When Ga substituting for Sn in Rb2SnAs2 (Ibam) (10% Ga) is calculated with B1WC (remark: doubtful: the cells may be in different spin or electronic states, so their differences needn't come from the stated change), the computed largest gap near EF is 1.102 eV. We ran r2SCAN on a neutral missing oxygen atom (site 2 of 4) in magnesium zirconium niobium oxide MgZrNb2O8 (C2) (24 atoms/cell) and found that its computed largest gap near EF is 2.343 eV and its computed energy gap between occupied and unoccupied states is 1.066 eV. When a neutral C-on-N antisite (site 2 of 2) in a sheet of ZnB2C8N8 (19-atom cell) is calculated with HSE06, the computed largest gap near EF is 4.173 eV, the computed energy gap between occupied and unoccupied states is 2.200 eV, the net spin magnetic moment per cell is 1 μB and the maximum local spin moment is 0.263 μB. When N substituting for O (1-fold site) in a sheet of CuSO4 (1 in 16) is calculated with SOGGA (remark: not the ground state), the computed largest gap near EF is 3.442 eV and the computed energy gap between occupied and unoccupied states is 0.180 eV. When the lanthanum cadmium aluminum sulfide La3CdAlS7 (P63) is calculated with DD-PBE0, the computed largest gap near EF is 3.468 eV and the computed energy gap between occupied and unoccupied states is 3.468 eV. When LiAlSi2O6 (C222) is calculated with optB88-vdW, the computed largest gap near EF is 5.067 eV and the computed energy gap between occupied and unoccupied states is 5.067 eV. When a neutral missing nitrogen atom (site 6 of 8) in indium gallium aluminum nitride In2GaAl5N8 (Cm) (32 atoms/cell) is calculated with HSE06 (remark: doubtful: the moment doesn't fit the electron count, so bands are partly filled on this k-mesh), the computed largest gap near EF is 2.206 eV, the computed energy gap between occupied and unoccupied states is 0.000 eV, the net spin magnetic moment per cell is 0.500 μB and the maximum local spin moment is 0.032 μB. We ran r2SCAN+rVV10 on a titanium dopant on an aluminum site in strontium aluminum arsenide Sr3Al2As4 (C2/c) (1/8 substitution) (remark: doubtful) and found that its computed largest gap near EF is 0.796 eV. When Pb4Cd3SeTe6 (P-1) is calculated with r2SCAN, the computed largest gap near EF is 0.422 eV and the computed energy gap between occupied and unoccupied states is 0.422 eV. When a selenium dopant on a sulfur site (site 2 of 2) in scandium indium sulfide Sc3InS6 (R3) (1/24 substitution) is calculated with HSE06, the computed largest gap near EF is 2.343 eV and the computed energy gap between occupied and unoccupied states is 2.343 eV. We ran HSE06 on a neutral Hg vacancy in MgCd2HgSe4 (Pmm2) (32-atom cell) and found that its computed largest gap near EF is 1.546 eV and its computed energy gap between occupied and unoccupied states is 0.000 eV. When Y substituting for V in α-V2O5 (Pmmn) (1 in 8) is calculated with HSE06 (remark: doubtful: it relaxed to a cell whose proportions differ from the given one's by over 8%), the computed largest gap near EF is 3.214 eV, the computed energy gap between occupied and unoccupied states is 3.214 eV, the net spin magnetic moment per cell is 2 μB and the maximum local spin moment is 1.472 μB. As measured, undoped V2O5 (orthorhombic layered (Pmmn)) has an optical gap of 2.3 eV (single crystal, 300 K, transmission EELS). When a lutetium dopant on a lanthanum site (8-fold site) in LaTaN2O (Pmc21) (1/8 substitution) is calculated with HSE06, the computed largest gap near EF is 2.068 eV and the computed energy gap between occupied and unoccupied states is 2.068 eV. As measured, undoped LaTaN2O (monoclinic perovskite, C2/m) has a band gap of 1.95 eV (powder, UV-vis diffuse reflectance). We ran HISS+SOC on Cs2SrPb2Se4 (C2/m) and found that its computed largest gap near EF is 1.709 eV and its computed energy gap between occupied and unoccupied states is 1.709 eV. We ran HSE12s on a neutral missing sulfur atom (next to 2 Mo and 1 W) in a sheet of niobium tungsten molybdenum sulfide NbW2Mo2S10 (30 atoms/cell) and found that its computed largest gap near EF is 0.912 eV and its computed energy gap between occupied and unoccupied states is 0.070 eV. When the strontium bismuth niobium oxide Sr2BiNbO6 (R3) is calculated with HSE06, the computed largest gap near EF is 4.216 eV and the computed energy gap between occupied and unoccupied states is 4.216 eV.